Simulation summary

compound & symmetry & expt. & functional & remark & enthalpy of formation [eV per atom] \\
\hline
CdCePO & R$\bar{3}$m, No. 166 & - & BEEF-vdW & doubtful: it includes the strain energy of another functional's geometry & -1.71 \\
Pt$_8$TaZr & Cmmm, No. 65 & - & DFT-r2SCAN & - & -0.39 \\
Zn$_2$AuBaSi & I4mm, No. 107 & - & MACE-MPA-0 (machine-learned potential) & - & -0.41 \\
Ta2AuNiCu2In2 & P-4m2 & - & DFT-r2SCAN & - & 0.08 \\
BiLaGeN$_2$O$_2$ & P3m1, No. 156 & - & MACE-MPA-0 (machine-learned potential) & - & -1.05 \\
CoZr$_3$Si$_3$ & C2/m, No. 12 & - & DFT-r2SCAN & - & -0.93 \\
NbTi$_5$ & P6/mmm, No. 191 & - & r²SCAN+rVV10 & doubtful: it includes the strain energy of another functional's geometry & 0.03 \\
TiSc$_2$N$_3$ & P$\bar{3}$m1, No. 164 & - & DFT-PBEsol & - & -2.04 \\
Heusler NbCo2Al & Fm-3m & - & LAK & - & -0.42 \\
ZnS$_2$O$_7$ & P$\bar{1}$, No. 2 & - & SevenNet-l3i5 (machine-learned potential) & - & -1.31 \\
AlGaInScO$_6$ & R3, No. 146 & - & DFT-r2SCAN & - & -2.70 \\
Cu$_3$PbO$_4$ & Pc, No. 7 & - & DFT (LDA) & doubtful: it includes the strain energy of another functional's geometry & -0.72 \\
PdCs$_2$H$_6$ & Fm$\bar{3}$m, No. 225 & - & DFT-HSE06 & - & -0.27 \\
Sn$_4$PdLa & Cmcm, No. 63 & - & BLYP & doubtful: it includes the strain energy of another functional's geometry & -0.29 \\
NiHfSi$_2$ & Pmn2$_1$, No. 31 & - & optB86b-vdW & doubtful: it includes the strain energy of another functional's geometry & -0.56 \\
MgCdHgS3 & C2221 & - & PET-OMat-S (machine-learned potential) & - & -0.73 \\
InTe & Pm$\bar{3}$m, No. 221 & InTe (I4/mcm): formation enthalpy -0.369 eV/atom (298.15 K, direct synthesis in a calorimetric bomb) & DFT-HSE06 & doubtful: it includes the strain energy of another functional's geometry & -0.09 \\
AlAu$_2$Mg & Fm$\bar{3}$m, No. 225 & - & PET-OMAD-S (machine-learned potential) & - & -0.50 \\
MoAu8 & I4/mmm & - & MACE-MPA-0 (machine-learned potential) & doubtful: it relaxed to a cell whose proportions differ from the given one's by over 8% & 0.16 \\
Ga$_2$In$_5$P$_6$As & R3m, No. 160 & - & DFT-HSE06 & doubtful: it includes the strain energy of another functional's geometry & -0.35 \\
ordered Ti$_2$Al$_{0.5}$Ga$_{0.5}$C & P$\bar{6}$m2, No. 187 & - & PET-OMat-S (machine-learned potential) & - & -0.76 \\
La2MnIr3P4 & P-4m2 & - & SCAN+rVV10 & - & -1.07 \\
PdCsBr$_3$ & P6$_3$/mmc, No. 194 & - & DFT-r2SCAN & - & -1.12 \\
ordered TiReS$_{3.5}$Te$_{0.5}$ & Pm, No. 6 & - & rev-vdW-DF2 & doubtful: it includes the strain energy of another functional's geometry & -0.94 \\